Calculated properties

compound & space group & experimental value & theory & mean atomic volume [Å3/atom] \\
\hline
Ca$_2$Pd$_7$In$_{12}$ & P-6 & - & r2SCAN & 21 \\
La$_6$AgTe$_5$ & C2/m & - & r2SCAN+rVV10 & 33 \\
C$_3$H$_4$CdIN$_3$S & P2$_1$/c & volume 15.80 Å³/atom (296 K, diffraction) & r2SCAN+rVV10 & 15 \\
LiAcTeO$_5$ & C2/c & - & r2SCAN & 13 \\
FrPb2Cl5 & I4/mcm & - & r2SCAN+rVV10 & 31 \\
PdPt2Zn & P21/m & - & r2SCAN & 15 \\
BaHfAs$_2$ & R-3m & - & r2SCAN+rVV10 & 26 \\
Ca$_2$RuGa$_3$ & P6$_3$/mmc & - & r2SCAN & 19 \\
MgGaAl$_6$ & Amm2 & - & r2SCAN & 17 \\
Ba$_2$GeSi$_2$ & C2/m & - & r2SCAN & 29 \\
Mn$_{2}$YO$_{6}$ & P$\bar{3}$1m & - & r2SCAN+U & 11 \\
MnRuRhGe & F-43m & - & r2SCAN & 14 \\